Simulation summary

| Formula | Symmetry | System | experimental value | Theory | Remark | V/N [Å³ per atom] |
|---|---|---|---|---|---|---|
| NiPd2In | F-43m | under 2 GPa | - | PBEsol | - | 15 |
| MnHgS2 | P-4m2 | - | - | RPBE | not the ground state | 25 |
| ordered W0.5Mo0.5N | P-3m1 | +3.6% (0001) biaxial strain | - | PBE+rVV10L | - | 11 |
| WMoPt3Al7 | P312 | -1.5% biaxial strain in the (11-20) plane | - | r²SCAN | - | 15 |
| MgZnSi2As4 | I-4 | -1.2% uniaxial strain parallel to [110] | - | MACE-MPA-0 (machine-learned potential) | - | 23 |
| θ-CuGa2 | - | +1.5% (001) biaxial strain | unstrained CuGa2 (P4/mmm): volume = 15.59 Å³/atom (diffraction) | LDA | - | 15 |
| Ag2CuAl | P-6m2 | under 4 GPa | - | PBEsol | - | 15 |
| 4H-silicon carbide | - | under 12 GPa | SiC (24-layer polytype, R3m) at ambient pressure: volume = 10.37 Å³/atom (diffraction) | GFN1-xTB (tight binding) | - | 11 |